## PdF2-type MgF₂
DFT-r2SCAN results
remark: without LO-TO splitting
top optical phonon: 475 cm-1
expt.: MgF2 (P42/mnm): highest zone-centre phonon = 515 cm⁻¹ (polarized Raman scattering at room temperature)

## Li₃SbSe₄ (I-42m), at the lattice parameters of Li₃SbS₄
B1WC results
calculated smallest direct gap: 2.520 eV

## Pb₂O₃ (P2₁/c), under an applied pressure of 12 GPa
DFT-HSE06 results
calculated band gap: 1.9 eV

## RbCd₂BO₃Cl₂ (R32)
DFT-HSE06 results
hole mass (harmonic mean over directions): 2.126 m_e

## ordered Ti₂Ge₀.₅Si₀.₅ (I422)
PET-OMat-S (machine-learned potential) results
elastic constant C44: 112.8 GPa
Poisson's ratio (Hill average): 0.221
longitudinal speed of sound in a polycrystal: 7.115 km/s
transverse speed of sound in a polycrystal: 4.258 km/s
elastic Debye temperature: 556.6 K

## Hg₂Be₃S₅ (R3m)
DFT-r2SCAN results
lowest optical phonon at the zone centre (negative if imaginary): 24.48 cm⁻¹

## Mg₂CdHgZn₂Te₆ (P2), under biaxial strain of -1.2% in the (001) plane
DFT-PBEsol results
remark: without LO-TO splitting
top optical phonon: 275 cm-1

## 1T-ZrTe₂, ε_[1-100] = +3%, uniaxial
r²SCAN+D3(BJ) results
mean transverse strain: -0.623 %